Simulation summary

Compound & Symmetry & Case & experiment & Functional & Remark & Calculated direct band gap [eV] \\
\hline
defect chalcopyrite CdGa2Te4 & I-4 & - & - & HSE06@PBE & - & 1.862 \\
cubic Al3YN4 & Pm-3m & - & - & HSE06 hybrid DFT & - & 2.954 \\
orthorhombic ZnMgCd2S2Se2 & Fmm2 & - & - & PBE0@PBE & - & 2.829 \\
TiZrS2Se2 & - & 2D form & - & HSE06 hybrid DFT & doubtful: the step to a band edge, which was taken from another method's bands, may not hold here & 0.773 \\
orthorhombic TaCuS3 & Pnma & biaxially strained by +1.2% in the (001) plane & unstrained TaCuS3 (Pnma): band gap 1.24 eV (photoluminescence) & PBE0 & - & 1.953 \\
epsilon-InSe & P-6m2 & -2.4% biaxial strain in the (0001) plane & unstrained InSe (P-6m2): band gap 1.31 eV (4 K, near-band-edge photoluminescence peak) & r2SCAN meta-GGA & - & 1.149 \\
HfZr3Se8 & P-3m1 & +1.5% biaxial strain in the (0001) plane, other dimensions held & - & r2SCAN+rVV10 & - & 0.814 \\
Li2SO3 & Cc & - & - & HSE06@PBE & - & 6.442 \\
tetragonal AlInPSb & P-4m2 & - & - & B3PW91 & - & 1.277 \\
hexagonal InB5N6 & P-62m & at p = 2 GPa & - & HSE06@PBE & - & 3.372 \\
2H-WSSe & - & biaxially strained by +2% in the (0001) plane & WSSe (alloy, P63/mmc): optical gap 1.77 eV (1 layer, micro-photoluminescence peak) & PBE+D3(BJ) & - & 1.473 \\
rhombohedral HgLiAs3O6 & R3 & - & - & HSE06@PBE & - & 3.463 \\
CdZrO3 & R3c & +1% biaxial strain in the (10-10) plane & - & HSE06@PBE & - & 4.099 \\
CaLiAs & P-62m & - & - & MS2 & - & 1.627 \\
WSe3 & P4/ncc & - & - & revTPSS & - & 0.574 \\
trigonal GeSi7C8 & P3m1 & under uniaxial strain of -1.5% in the [0001] direction & - & HSE06@PBE & - & 4.325 \\
cubic Ni4Lu3YSb4 & P-43m & at p = 9 GPa & - & r2SCAN meta-GGA & - & 0.367 \\
monoclinic Sn2HfS6 & C2/m & - & - & HSE06@PBE & - & 1.790 \\
HfZrS4 & P-3m1 & on the lattice of HfTiS4 & - & LDA+U & - & 1.118 \\
tetragonal Pb2TeSe & P4/mmm & - & PbSe0.5Te0.5 (alloy, Fm-3m): band gap 0.3 eV (300 K, optical gap) & HSE06 hybrid DFT & - & 0.584 \\
monoclinic GeSiO4 & P21 & under uniaxial strain of +1% in the [100] direction & - & r2SCAN meta-GGA & - & 5.196 \\
rhombohedral Sc2Cs2SO3 & R-3m & in the Cs2Al2SO3 lattice & - & HSE06 hybrid DFT & - & 5.179 \\
tetragonal BaTiO3 & P4mm & +3% biaxial strain in the (100) plane & unstrained BaTiO3 (tetragonal, P4mm): smallest direct gap 3.13 eV (single crystal, 298 K, from k^2 extrapolation, optical absorption edge) & DFT (PBEsol) & - & 2.328 \\
cubic dicesium sodium yttrium hexachloride (Cs2NaYCl6) & Fm-3m & - & - & GW (G0W0@PBE) & - & 7.990 \\